First-principles data

ZnSnO2 (space group Imma), at 2 GPa | DFT-r2SCAN | lattice constant a: 5.417 Å | b-axis lattice constant: 5.516 Å | c-axis lattice parameter: 8.587 Å | mass per unit volume: 5.594 g/cm3 | ⟨d_NN⟩: 2.050 Å | shortest Sn nearest-neighbour distance: 2.202 Å
orthorhombic calcium dibromide, (100) in-plane biaxial strain of -2.4% | DFT-PBEsol | mean atomic volume: 31.3 Å^3/atom [measured: unstrained CaBr2 (Pnnm): volume 32.74 Å³/atom (diffraction)]
Mg2ScGa3O8 (space group Cm) | DFT (LDA) (remark: doubtful: it includes the strain energy of another functional's geometry) | enthalpy of formation: -2.72 eV atom⁻¹
ordered Sn0.25Si0.75O2 (space group P2/m), [010], [100] shear strain component = +1.8% | DFT-PBEsol | ⟨d_NN⟩: 1.810 Å | shortest Sn nearest-neighbour distance: 1.983 Å | first-shell Sn bond distance (max.): 2.078 Å
ZrSnSe2Te2, atomically thin sheet | WC (remark: doubtful) | near-Fermi-level density of states (DOS, window half-width ≈ 0.2 eV): 0.252 states/eV per atom
PbSc2ZrO6 (space group R32), under 8 GPa | DFT-PBEsol | lattice constant a: 5.586 Å | c-axis lattice parameter: 13.36 Å | mass per unit volume: 6.685 g/cm3 | ⟨d_NN⟩: 2.035 Å | shortest Sc nearest-neighbour distance: 2.006 Å | first-shell Sc bond distance (max.): 2.117 Å
yttrium monoantimonide (space group F-43m) | DFT-PBEsol | theoretical lowest direct bandgap: 1.349 eV
CdGeTe2 (space group I4/mcm) | DFT (LDA) | theoretical band gap: 0.00 eV
CaZrO2I2 (space group P4mm) | DFT-PBE (remark: doubtful: it includes the strain energy of another functional's geometry) | enthalpy of formation: -2.43 eV atom⁻¹
Gd3Au4Zn7 (space group Immm) | PBE+U | largest local magnetic moment (spin contribution): 6.940 μB
In2GaTe2Se (space group Immm), +3% uniaxial strain along [010] | PBEsol+D3(BJ) | theoretical band gap: 0.00 eV
ScGeSbTe4 (space group Cmme), (001) in-plane biaxial strain of +0.8% | DFT (LDA) | strain-induced change in total energy: 1.071 meV atom⁻¹ | average in-plane stress (tensile positive): 0.670 GPa
Pb2SnTiO6 (space group Amm2) | SevenNet-0 (machine-learned potential) | enthalpy of formation: -1.89 eV atom⁻¹
Mn3Cu3GaO8 (space group C2/m) | DFT-r2SCAN | magnetic moment per atom: 0.19 μ_B/atom
wittichenite (Cu3BiS3), (100) in-plane biaxial strain of -3.6% | DFT-r2SCAN | directionally averaged hole effective mass (harmonic mean): 0.722 m0
fluorite calcium difluoride, (001) in-plane biaxial strain of -2% | DFT-r2SCAN | theoretical band gap: 8.12 eV [measured: unstrained CaF2 (Fm-3m): band gap 12.0 eV (approximate value)]